Simulation summary

CaHfS₃ (P3m1) was studied in LDA, where its energy of formation equals -1.8 eV per atom.

CaCuFeF₇ (C2/c) was studied in PBE+U, where its lattice constant a equals 10.14 Å, its lattice constant b equals 8.328 Å, its lattice constant c equals 7.245 Å and its β of the conventional cell equals 115.3 °.

Within LDA, LiCrNbO4 (Imma) is found to have a net moment of 0.3 μB per atom.

Tl (P63/mmc) (+1% biaxial strain in the (0001) plane) was studied in r²SCAN (remark: doubtful: the k-mesh, or the interpolation on it, may be too coarse), where its volume equals 31 Å³ per atom. Experimentally, unstrained Tl (P63/mmc) has a volume of 28.04 Å³/atom (5 K, diffraction).

SrSnNbTiO₆ (F4̄3m) (at 7.5 GPa) was studied in PBE, where its volume equals 12 Å³ per atom.

Within PBE+D3, GaAlSb₂ (R3m) is found to have a computed smallest direct gap of 0.161 eV.

Within PBE, cubic perovskite NaTaO₃ (remark: doubtful) is found to have a hole mass (harmonic mean over directions) of 1.548 m_e.

Within MACE-MPA-0 (machine-learned potential), CaYPS (P4/mmm) (-1.6% biaxial strain in the (100) plane) is found to have an energy relative to the unstrained cell of 5.229 meV/atom and a mean in-plane stress, positive in tension of -2.328 GPa.

Fe₂Si (P6₃/mmc) was studied in MACE-MPA-0 (machine-learned potential), where its volume equals 11 Å³ per atom.

SnS (F4̄3m) was studied in PET-MAD-S 1.6 (machine-learned potential) (remark: doubtful: it includes the strain energy of another functional's geometry), where its energy relative to the Pnma structure equals 383.8 meV/atom.

Hf₄WC₅ (R3̄m) (+2.4% uniaxial strain along [0001]) was studied in PBEsol, where its lattice constant a equals 3.195 Å, its lattice constant c equals 40.36 Å, its density equals 13.37 g/cm³, its mean distance to the nearest neighbour equals 2.267 Å, its shortest distance from C to its first shell of neighbours equals 2.216 Å and its longest distance from C to its first shell of neighbours equals 2.314 Å.

Within PW91, ZrFe6Si6 (P6/mmm) (remark: not the ground state) is found to have a net moment of 0.6 μB per atom.

Within r2SCAN+rVV10, VWO₅ (I4mm) is found to have a density of states within about 0.2 eV of the Fermi level of 0.321 states/eV per atom.

C14 TiMn₂ was studied in LDA (VWN), where its net moment equals 0.0 μB per atom.

Within r²SCAN, Hf3ZrN2 (Amm2) (at 15 GPa) is found to have a lattice constant a of 3.191 Å, a lattice constant b of 7.346 Å, a lattice constant c of 7.425 Å, a density of 12.49 g/cm³, a mean distance to the nearest neighbour of 2.175 Å and a shortest distance from Zr to its first shell of neighbours of 2.207 Å.

HgCr₂Al₂O₇ (C2/c) was studied in PBE+U, where its volume equals 14 Å³ per atom.